formula, space group, case, theory, remark, result, measured
tetragonal titanium hydride, -, -, GGA-PBE, -, average volume per atom 7.2 Å^3/atom, volume 7.25 Å³/atom (diffraction)
titanium molybdenum telluride (TiMoTe4), P2_1/m, "+3% biaxial strain in the (001) plane, other dimensions held", PBE+D3(BJ), -, mean NN distance 2.748 Å; minimum first-shell distance around Te 2.696 Å; largest Te–ligand distance in the first coordination shell 2.866 Å, -
PdCo2Si6, P-3m1, -, MACE-MPA-0 (machine-learned potential), without LO-TO splitting, highest Γ-point phonon frequency 369 cm^-1, -
beta-quartz germanium dioxide, -, -, r2SCAN meta-GGA, doubtful: it includes the strain energy of another functional's geometry, ΔHf -1.64 eV atom⁻¹, "GeO2 (amorphous): formation enthalpy -128.3 kcal/mol (298 K, glass)"